First-principles data

Compound & Symmetry & Case & Method & Remark & Result & experiment \\
\hline
W-Mo compound W2Mo & #164 & - & DFT (PBE) & - & near-Fermi-level density of states (DOS, window half-width ≈ 0.4 eV) 0.531 states/eV per atom & - \\
GeSb2Se4 & #160 & - & optB88-vdW & doubtful: it includes the strain energy of another functional's geometry & E_form -0.25 eV per atom & - \\
SnGeHf2O6 & - & sheet & PBEsol+SOC & doubtful & ionisation energy 5.93 eV & - \\
Nb2SiN & Amm2 & - & r2SCAN+rVV10 & - & near-Fermi-level density of states (DOS, window half-width ≈ 0.4 eV) 0.421 states/eV per atom & - \\
titanium nitride TiN & - & (110) slab, film 7.4 angstroms in thickness & DFT (PBEsol) & - & WF 3.11 eV & TiN (Fm-3m): work function = 3.74 eV \\
GeSc2Se2Te2 & #160 & neutral tellurium vacancy defect (next to 3 Ge), relative to the pure elements, supercell of 28 atoms & PET-MAD-S 1.6 (machine-learned potential) & doubtful: it includes the strain energy of another functional's geometry & defect formation enthalpy ΔH_f 2.17 eV & - \\
tantalum tungsten sulfide TaWS4 & #187 & tantalum-site niobium, site fraction 1/4 & PBE+D3(BJ) & - & cell length a 3.227 angstrom; lattice constant c 12.02 angstrom; average distance from the dopant site to its 6 nearest neighbors 2.453 angstrom; change in cell volume per atom -0.121 % & - \\
In2CS & #156 & (11-20) slab, film 7.6 angstroms in thickness & DFT (PBEsol) & - & mean nearest-neighbour distance 2.232 angstrom; distance between the top and bottom atomic planes of the slab 6.039 angstrom; min. internuclear distance 2.090 angstrom & - \\
WSSe & C2/m & sheet, 2 layers & PBE+D3(BJ) & - & electron affinity 3.79 eV & - \\
tin carbide SnC & #186 & (10-10) slab, slab thickness 6.2 Å, H-passivated & DFT (PBEsol) & - & distance between the slab's top and bottom atomic planes, not counting H 5.110 angstrom; minimum interatomic distance excluding H atoms 2.158 angstrom & - \\
Ta2AsP & Imm2 & (010) surface, 5.1 Å film & PET-OMat-S (machine-learned potential) & - & surface energy per unit area 2.47 J m⁻² & - \\
tin cadmium telluride SnCd2Te3 & #139 & (100) slab, film 6.6 angstroms in thickness & PET-OMat-S (machine-learned potential) & - & surface energy per unit area 0.35 J m⁻² & - \\
Mg-Cu-Al compound MgCuAl2 & #63 & - & DFT (PBEsol) & - & near-Fermi-level density of states (DOS, window half-width ≈ 0.4 eV) 0.267 states/eV per atom & - \\
C40 NbSi2 & P6222 & (0001) surface, 8.8 Å film & DFT (PBE) & - & WF 3.82 eV & NbSi2 (P6222): work function = 4.19 eV (298 K) \\
In2Ga2AlN5 & Imm2 & C substituting for N (next to 2 Al and 2 In), 20% C & DFT (PBEsol) & - & cell length a 3.271 angstrom; b-axis length 16.57 angstrom; lattice constant c 4.783 angstrom; average distance from the dopant site to its 4 nearest neighbors 2.076 angstrom; change in cell volume per atom 2.490 % & - \\
ZrSnS2Se2 & #10 & sheet, layer count 2 & PBE+D3(BJ) & - & mean nearest-neighbour distance 2.611 angstrom; out-of-plane distance between the outermost atoms 9.189 angstrom; average interlayer distance d 5.937 angstrom & - \\
titanium vanadium oxide TiVO4 & #113 & - & DFT (PBEsol) & - & near-Fermi-level density of states (DOS, window half-width ≈ 0.4 eV) 0.395 states/eV per atom; DOS spin polarization near E_F 81.31 %; largest atomic spin magnetic moment 0.925 μB & - \\
Si5C4Ge & P1 & - & TPSS & - & near-Fermi-level density of states (DOS, window half-width ≈ 0.4 eV) 0.110 states/eV per atom & - \\
Na-Hf-Ga compound NaHfGa8 & #12 & (010) slab, film 4.5 angstroms in thickness & DFT (PBEsol) & - & surface energy per unit area 0.70 J m⁻² & - \\
FeCoO2 & P4/mmm & - & DFT (PBEsol) & not the ground state & lowest ω_opt(Γ) (< 0 if imaginary) -145.8 cm⁻¹ & - \\
hafnium zirconium nitride HfZr4N5 & #12 & neutral zirconium vacancy defect (site 2 of 2), relative to the pure elements, supercell of 30 atoms & PET-MAD-S 1.6 (machine-learned potential) & - & defect formation enthalpy ΔH_f 2.36 eV & - \\
Ag2ZnSiSe4 & I-4 & (100) surface, 6.0 Å film & optB88-vdW & - & calculated E_g 1.54 eV & - \\
Ti & - & (111) film, about 14 Å thick, with Ta for the outermost Ti & DFT-LDA & - & WF 5.18 eV & - \\
α-GeSe & Pnma & sheet, 1 layer & DFT-LDA & - & calculated E_g 0.82 eV & GeSe (Pnma): band gap = 1.26 eV (nanostructure, 4 layers, diffuse reflectance) \\